Calculated properties

Calculations on cubic double perovskite Ba2MgWO6 (r2SCAN-optimized structure) with LC-ωPBE yield a calculated band gap of 9.8 eV.
Calculations on Zn2In2S5 (space group R3m) with PBE0 yield a calculated band gap of 1.4 eV. As measured, it has a band gap of 2.7 eV (IIIa, 300 K, direct, E perpendicular to c, absorption).
Calculations on Li2EuGeS4 (space group I-42m) (on the r2SCAN structure) with r2SCAN0 yield a calculated band gap of 3.2 eV. As measured, it has a band gap of 2.54 eV (tetragonal).
With PBEsol-1/2, we obtain for paraelectric SbSI (space group Pnma) (on the r2SCAN+rVV10 structure) a calculated band gap of 2.6 eV. As measured, it has a band gap of 1.9 eV (powder, room-temperature diffuse reflectance).